r2SCAN predicts that B2CN2 (P3m1, trigonal) has a shear modulus of 424 GPa and a Young's modulus of 940 GPa.
r2SCAN predicts that W2AlB2 (P4/mbm) has a volume of 10.8 Å³ per atom.
r2SCAN gives RaAcS2 (R-3m) a net magnetic moment of 0.00 μB per atom.
r2SCAN gives CeSi (Pnma) a volume of 24.4 Å³ per atom. When CeSi (Pnma) is measured, the volume is 24.42 Å³/atom (diffraction).
r2SCAN gives the RhPbBi(110) surface (Fmmm, orthorhombic) a work function of 3.89 eV.
r2SCAN+rVV10 predicts that La5Se4S4 (I-4, tetragonal) has a formation energy of -2.28 eV per atom.
r2SCAN+rVV10 predicts that Cs3BAs2 (C2/c) has a density of 4.04 g/cm³, an energy above competing phases of -53 meV/atom and a cohesive energy of 3.01 eV/atom. In experiments on Cs3BAs2 (phase not stated), the density is 3.929 g/cm³ (monoclinic, calculated from X-ray cell).
r2SCAN+rVV10 gives AgCuZnSiS4 (I-4, tetragonal) a volume of 19.1 Å³ per atom.
r2SCAN gives Hf4O2N3 (R-3m, rhombohedral) a formation energy of -2.39 eV per atom.
r2SCAN gives a neutral O vacancy in NbSiO4 (I4_1/amd, tetragonal) a change of the net moment by a vacancy of 0.00 μB.
r2SCAN predicts that Ba3MgAu5 (Pmmn, orthorhombic) has a bulk modulus of 44 GPa.
HSE06 predicts that ScOI (Pmmn) has a formation energy of -2.72 eV per atom.
r2SCAN gives TaW2Ga2B4 (Immm) a bulk modulus of 265 GPa.
HSEsol gives AgIn27As27I (R3, rhombohedral) a density of 5.70 g/cm³ and an energy above competing phases of 24 meV/atom.
the study of doping limits (r2SCAN+rVV10, against HSE06's band edges) predicts that Hg36O35(O3) (P1, triclinic) has a p-type doping limit above the valence-band top of 1.54 eV, a n-type doping limit below the conduction-band bottom of 1.11 eV and a lower doping limit of 1.11 eV.
r2SCAN predicts that the Li2HgAl2S5(11-2) surface (C2, monoclinic) has a surface energy of 0.48 J/m².